First-principles data

Li2NbBiO6 (R-3) / SCAN / hole conductivity effective mass (directional harmonic mean): 2.119 m0
monoclinic Al2InN4Y (P2/m) / PET-MAD-S 1.6 (machine-learned potential) (remark: without LO-TO splitting) / ω_max(Γ): 686 cm^-1
trigonal ordered Mg0.5Zn0.5O (P3m1), under biaxial strain of +1.6% in the (0001) plane / PBE / strain component in the direction normal to (0001): -1.739 %
monoclinic HfSe8TaZr2 (C2/m), +1.2% [001]/[010] shear strain / r2SCAN+D3(BJ) (remark: doubtful) / near-Fermi-level density of states (DOS, window half-width ≈ 0.4 eV): 0.250 states/eV per atom
orthorhombic Al12MoNbTi2 (Pmmm) / PET-OMAD-S (machine-learned potential) (remark: without LO-TO splitting) / ω_max(Γ): 358 cm^-1
Mn2SnS4 (Cmmm), +1.2% biaxial strain in the (001) plane / WC / maximum site-projected spin moment: 4.279 Bohr magnetons
YFeO3 (P63/mmc), +1.5% biaxial strain in the (0001) plane / r2SCAN (remark: not the ground state) / maximum site-projected spin moment: 4.114 Bohr magnetons / ΔE vs. the undeformed cell: 3.279 meV/atom / direction-averaged in-plane stress σip (positive for tension): 2.819 GPa
tetragonal BaCaO6Sn2 (P4/mmm) / PBEsol / density: 6.274 g/cm^3 / mean NN distance: 2.192 Å / unit cell dimension a: 4.075 Å / c: 8.141 Å / average of the 12 shortest interatomic distances from the Ca site: 2.838 Å
RuIrO4 (Cmmm), -2.4% biaxial strain in the (010) plane / MACE-MPA-0 (machine-learned potential) / mean atomic volume: 10.7 Å3/atom
Ba6VSiO10 (I-42m) / MACE-MPA-0 (machine-learned potential) / mean atomic volume: 18.1 Å3/atom
hexagonal ordered W0.5Mo0.5S2 (P-6m2), +2.4% biaxial strain parallel to (0001), zero out-of-plane strain / LDA (VWN) / me*: 0.61 m0
tetragonal zirconia (ZrO2) (P42/nmc), under biaxial strain of -1.5% in the (001) plane / PBEsol (remark: without LO-TO splitting) / ω_max(Γ): 669 cm^-1; vs expt.: unstrained ZrO2 (tetragonal, P42/nmc): highest zone-centre phonon = 648 cm⁻¹ (powder, Raman spectroscopy)
orthorhombic BiOsP (Pmn21) / PET-MAD-S 1.6 (machine-learned potential) / mean atomic volume: 19.3 Å3/atom
orthorhombic IrNi3Ru4 (Fmm2) / r2SCAN / near-Fermi-level density of states (DOS, window half-width ≈ 0.2 eV): 1.178 states/eV per atom
monoclinic AlAu3GaLa (P2/m) / PET-OMat-S (machine-learned potential) (remark: without LO-TO splitting) / ω_max(Γ): 291 cm^-1
orthorhombic Ca2F6Mg2O (Pmmn), under biaxial strain of +2% in the (001) plane / PBEsol / ΔE vs. the undeformed cell: 3.953 meV/atom / direction-averaged in-plane stress σip (positive for tension): 2.944 GPa